First-principles data

[HSE06] InMg2NaSe4 [I-42m]: calculated energy gap = 3.01 eV
[r2SCAN] Cu4HgSe6Sn2Te2Zn [Cm], -3% uniaxial strain along [010]: E_strain = 4.714 meV per atom, longitudinal stress in uniaxial tension (+) or compression (−) = -1.962 GPa
[PBEsol] ScSb [P213]: formation energy per atom = -0.85 eV atom⁻¹; vs measured: ScSb (Fm-3m): formation enthalpy = -224 kJ/mol (298 K, direct synthesis calorimetry)
[PBEsol] AgIn3Sb2Te2 [P-4m2]: K0 = 43 GPa
[PBEsol] YZnAl [P63/mmc], -3.6% biaxial strain in the (0001) plane, other dimensions held (remark: doubtful: the average over energy may be far from the value at the Fermi level itself, and can even change the other way): density of states within about 0.2 eV of the Fermi energy = 0.568 states/eV per atom
[WC] AmO2 [Fm-3m] (remark: doubtful): density of states within about 0.2 eV of the Fermi energy = 0.925 states/eV per atom, Fermi velocity averaged over the Fermi surface = 1.967 10⁵ m/s, spin polarization around the Fermi energy = 100 %
[SevenNet-l3i5 (machine-learned potential)] In2NP [P3m1]: formation energy per atom = 0.07 eV atom⁻¹
[PBEsol] YPd2Al3 [P6/mmm]: ρ_calc = 6.162 g/cm^3, mean nearest-neighbor separation = 2.678 angstrom, cell length a = 5.335 angstrom, c-axis length = 4.184 angstrom, ⟨d⟩ from the Y site to its 18 NNs = 3.287 angstrom
[revM06] TlGaF6 [R-3], +3% biaxial strain in the (0001) plane, other dimensions held: calculated minimum direct band gap = 7.149 eV
[PBEsol+DMFT] IrPtCo6Si4 [Pm]: largest long-lived d-shell local moment in the paramagnetic state = 0.367 Bohr magnetons, largest instantaneous d-electron local moment = 1.420 Bohr magnetons, mass enhancement m*/m = 1.544
[PET-OMat-S (machine-learned potential)] Cr3Au5 [Cmmm] (remark: not the ground state): mean atomic volume = 17.2 A^3/atom
[PBEsol] Co5CuNi [I4mm]: mean atomic volume = 10.5 A^3/atom
[PBEsol] Ca3Cd2Cu2P4 [P-3m1], on the lattice of Ca3Cu2Zn2P4: VRH shear modulus G = 53.90 GPa, Hill-averaged Young's modulus = 136.3 GPa, elastic stiffness constant C11 = 198.1 GPa, elastic stiffness constant C12 = 74.75 GPa, elastic stiffness constant C13 = 58.96 GPa, elastic stiffness constant C33 = 118.6 GPa
[HSE06] Cl2CrF [Immm] (remark: doubtful: it includes the strain energy of another functional's geometry): formation energy per atom = -1.92 eV atom⁻¹
[PBEsol] K2PdSe2 [Cmc21]: calculated energy gap = 0.97 eV
[rev-vdW-DF2] C3SiSn4 [P-6m2] (remark: doubtful): density of states within about 0.2 eV of the Fermi energy = 0.379 states/eV per atom